First-principles data

Ca3MgCdAl (space group I4/mmm) was studied in PBEsol, where its volume equals 27.0 Å³/atom.
monoclinic YLa₃Sb₂Se₂ (space group Pm) was studied in PET-OMat-S (machine-learned potential), where its volume equals 30.5 Å³/atom.
Within LDA, wurtzite ZnTe (pressure: 2 GPa) is found to have a calculated band gap of 1.54 eV. Experiment gives ZnTe (P63mc) a band gap of 2.3 eV (nanostructure, micro-photoluminescence of single nanowires at room temperature).
Within PET-MAD-S 1.6 (machine-learned potential), monoclinic La₂AlGe (lanthanum aluminum germanide) (space group C2) is found to have a volume of 27.9 Å³/atom.
hexagonal Au-In-Sn compound AuInSn (space group P6₃mc) was studied in HISS, where its calculated band gap equals 0.00 eV.
TaGe2 (space group I4/mmm) was studied in HISS+SOC, where its calculated band gap equals 0.00 eV. When TaGe2 (phase not stated) is measured, the band gap is 0 eV (metallic, no gap).
Within r²SCAN+D3(BJ), trigonal WTaSe₃Te (space group P3m1) (sheared by +4.5% between the [0001] and [11̄00] axes) is found to have a calculated band gap of 0.00 eV.
orthorhombic La-Sc-Ni-Cu compound LaScNiCu (space group Amm2) was studied in r2SCAN, where its phonon-limited resistivity at 300 K equals 54.3 μΩ cm.